First-principles data

Calculations on Ga5AlSbAs5 (P2) with MACE-MPA-0+D3(BJ) (machine-learned potential) yield an arithmetic mean of the Voigt and Reuss shear moduli of 32.59 GPa, an aggregate Young's modulus Y (VRH) of 84.51 GPa, a highest zone-center phonon frequency of the computed cell of 347.0 cm^-1, an enthalpy of mixing ΔH_mix from the C222 end members Ga5AlSb6 and Ga5AlAs6 of 9.914 meV atom⁻¹, a Poisson's ratio (Voigt–Reuss–Hill average) of 0.296 and a Vickers hardness (empirical model) of 4.922 GPa.
Calculations on NiRuSi4 (P4/mmm) with PET-OMat-S (machine-learned potential) yield a volume per atom of 14.3 Å³/atom.
With DFT (PBE), we obtain for Ca2Zn2S3Se (11-20) (P3m1) (8.3 Å thin film) a surface formation energy of 0.30 J/m².
Calculations on NaBi (110) (P4/mmm) (7.2 Å thin film) with DFT (PBEsol) yield an average nearest-neighbour interatomic distance of 3.361 Å, a vertical distance between the film's topmost and bottommost nuclei of 5.495 Å and a shortest interatomic distance of 3.320 Å.
Calculations on Mo_Zr (site 2 of 2) in HfZr2TiN4 (P2/m) (1/8 substitution) with DFT (PBEsol) yield an electronic DOS in a window of about ±0.4 eV centered on the Fermi energy of 0.350 states/eV per atom.
Calculations on RuCo6 (C2/m) with PET-OMat-S (machine-learned potential) yield an arithmetic mean of the Voigt and Reuss shear moduli of 93.20 GPa and an aggregate Young's modulus Y (VRH) of 233.0 GPa.
With DFT (PBE), we obtain for C_N in GaAlNAs (Pmm2) (x_C = 25%) an electronic DOS in a window of about ±0.4 eV centered on the Fermi energy of 0.180 states/eV per atom.
Calculations on neutral Ta_Ge in TaTi3Si3Ge (Pmm2) (vs. pure elements, 32 atoms/cell) with DFT (PBE) yield a ΔE_f of 0.81 eV.
Calculations on FeCoNi (010) (Imm2) (5.3 Å thin film) with PET-OMat-S (machine-learned potential) yield a surface formation energy of 2.49 J/m².
Calculations on a neutral Ga vacancy (site 4 of 5) in Ga5AlN6 (Cm) (36-atom cell) with DFT (PBEsol) yield a total spin moment per cell of 3 Bohr magnetons and a maximum local spin moment of 0.441 Bohr magnetons.
Calculations on the (110) surface of NbN (I41md) (13.4 Å film) with DFT (PBE) yield a theoretical band gap E_g of 0.37 eV. Experimentally, bulk NbN (Fm-3m) has a band gap of 0 eV (a metal, no gap).
Calculations on the (010) surface of GeSiO4 (Cmmm) (6.1 Å film) with MS2 yield an electron affinity of 5.22 eV.
Calculations on scandium tantalate (ScTaO4) (C2/m) with MACE-MPA-0 (machine-learned potential) yield a minimum optical phonon frequency ω_min at the Γ point (imaginary modes negative) of 65.06 cm^-1.
Calculations on InAl2P2As (100) (Imm2) (8.0 Å thin film) with HSE06@PBE yield a theoretical band gap E_g of 2.03 eV.
Calculations on neutral Cr_Li (site 2 of 3) in Li4MoCrO8 (Amm2) (cell size N_atoms = 28) with DFT (PBEsol) yield an average displacement of first-nearest-neighbor atoms away from the defect site of -0.112 Å and a greatest distance moved by any host atom of 0.248 Å.
With DFT (PBEsol), we obtain for Ni2GaAs (010) (Pmc2_1) (5.7 Å thin film) an average nearest-neighbour interatomic distance of 2.284 Å, a vertical distance between the film's topmost and bottommost nuclei of 3.928 Å and a shortest interatomic distance of 2.227 Å.